r2SCAN shifted to the HSE06 gap predicts that LaYO2(O2) [Cm] has a refractive index at 589 nm (along b) of 1.93, a refractive index at 589 nm (at 44° from c) of 1.94 and a refractive index at 589 nm (at 36° from a) of 2.06. r2SCAN+U shifted to the HSE06 gap gives trigonal LaCrIrO₆ [P3̄1c] a refractive index at 589 nm (across c) of 1.37 and a refractive index at 589 nm (along c) of 2.33. r2SCAN+rVV10 shifted to the HSE06 gap predicts that Na2LiBiBr6 [R3] has a refractive index at 589 nm (across c) of 2.06 and a refractive index at 589 nm (along c) of 2.01. r2SCAN shifted to the HSE06 gap predicts that tetragonal Ca₄TcN₅ [I4] has a refractive index at 589 nm (across c) of 5.04 and a refractive index at 589 nm (along c) of 2.86. r2SCAN+rVV10 shifted to the HSE06 gap gives monoclinic Ga(HF₂)F₂ [C2/c] a refractive index at 589 nm (along b) of 1.43, a refractive index at 589 nm (nearly perpendicular to the ab plane) of 1.43 and a refractive index at 589 nm (at 10° from a) of 1.48. r2SCAN shifted to the HSE06 gap predicts that beta-strontium carbodiimide has a refractive index at 589 nm (across c) of 1.61 and a refractive index at 589 nm (along c) of 2.14. r2SCAN+rVV10 shifted to the HSE06 gap predicts that rhombohedral Na₃Tl₃CdCl₈ [R3̄m] has a refractive index at 589 nm (across c) of 1.86 and a refractive index at 589 nm (along c) of 1.93. r2SCAN+U shifted to the HSE06 gap predicts that orthorhombic MnGaF₅ [Immm] has a refractive index at 589 nm (along a) of 1.46, a refractive index at 589 nm (along b) of 1.45 and a refractive index at 589 nm (along c) of 1.47. r2SCAN+U shifted to the HSE06 gap predicts that SrMgCo2F8 [P2/m] has a refractive index at 589 nm (at 16° from a) of 1.47, a refractive index at 589 nm (at 18° from c) of 1.48 and a refractive index at 589 nm (along b) of 1.50. r2SCAN shifted to the HSE06 gap predicts that monoclinic Ca₂YVO₆ [P2₁/c] has a refractive index at 589 nm (nearly perpendicular to the bc plane) of 2.36, a refractive index at 589 nm (at 7° from c) of 2.39 and a refractive index at 589 nm (along b) of 2.40. r2SCAN+rVV10 shifted to the HSE06 gap predicts that Cs2BiGaBr6 [I4/m] has a refractive index at 589 nm (across c) of 2.95 and a refractive index at 589 nm (along c) of 3.06. r2SCAN+U shifted to the HSE06 gap predicts that In2V2O7 [Cm] has a refractive index at 589 nm (at 29° from c) of 2.10, a refractive index at 589 nm (along b) of 2.11 and a refractive index at 589 nm (at 19° from a) of 3.49. r2SCAN+rVV10 shifted to the HSE06 gap gives NaLiPbBr4 [Imma] a refractive index at 589 nm (along a) of 1.99, a refractive index at 589 nm (along b) of 2.00 and a refractive index at 589 nm (along c) of 2.02. r2SCAN+rVV10 shifted to the HSE06 gap predicts that monoclinic C₁₅H₂₁BrO₂ [P2₁] has a refractive index at 589 nm (along b) of 1.72, a refractive index at 589 nm (nearly perpendicular to the bc plane) of 1.74 and a refractive index at 589 nm (at 6° from c) of 1.79. r2SCAN shifted to the HSE06 gap predicts that triclinic Ca₁₁Si₉As₁₆ [P1] has a refractive index at 589 nm (at 27° from b) of 3.68, a refractive index at 589 nm (at 28° from c) of 3.75 and a refractive index at 589 nm (at 33° from a) of 4.07. r2SCAN shifted to the HSE06 gap predicts that marcasite-type ruthenium diantimonide [Pnnm] has a refractive index at 589 nm (along a) of 5.14, a refractive index at 589 nm (along b) of 5.16 and a refractive index at 589 nm (along c) of 4.43. r2SCAN+rVV10 shifted to the HSE06 gap gives monoclinic PdSe₂ (palladium diselenide) [P2₁/c] a refractive index at 589 nm (at 4° from a) of 3.82, a refractive index at 589 nm (nearly perpendicular to the ab plane) of 5.00 and a refractive index at 589 nm (along b) of 5.18. r2SCAN shifted to the HSE06 gap predicts that orthorhombic GaSiF₅ [Immm] has a refractive index at 589 nm (along a) of 1.63, a refractive index at 589 nm (along b) of 1.52 and a refractive index at 589 nm (along c) of 1.51. r2SCAN shifted to the HSE06 gap gives orthorhombic Cu₂O(PO₄) [Pnnm] a refractive index at 589 nm (along a) of 4.56, a refractive index at 589 nm (along b) of 2.45 and a refractive index at 589 nm (along c) of 1.73. r2SCAN shifted to the HSE06 gap gives monoclinic Cs₃PO₃S [P2₁/m] a refractive index at 589 nm (along b) of 1.76, a refractive index at 589 nm (at 46° from c) of 1.76 and a refractive index at 589 nm (at 38° from a) of 1.82. r2SCAN+rVV10 shifted to the HSE06 gap predicts that C12H22ClNO4 [P21] has a refractive index at 589 nm (nearly perpendicular to the ab plane) of 1.59, a refractive index at 589 nm (along b) of 1.62 and a refractive index at 589 nm (at 4° from a) of 1.63. r2SCAN shifted to the HSE06 gap+SOC predicts that hexagonal WSe₂ (tungsten(IV) selenide) [P6̄m2] has a refractive index at 589 nm (across c) of 4.19 and a refractive index at 589 nm (along c) of 2.94. As measured, WSe2 (P63/mmc) has a refractive index of 3.99 (at 1550 nm, in the basal plane, spectroscopic ellipsometry) and a refractive index of 4.5. r2SCAN+U+rVV10 shifted to the HSE06 gap predicts that WP5O15 [P21/m] has a refractive index at 589 nm (at 26° from a) of 1.67, a refractive index at 589 nm (along b) of 1.67 and a refractive index at 589 nm (at 12° from c) of 1.85. r2SCAN+rVV10 shifted to the HSE06 gap predicts that triclinic KYGe₂Cl₈ [P1̄] has a refractive index at 589 nm (at 38° from a) of 1.84, a refractive index at 589 nm (at 20° from c) of 1.91 and a refractive index at 589 nm (at 42° from b) of 1.96.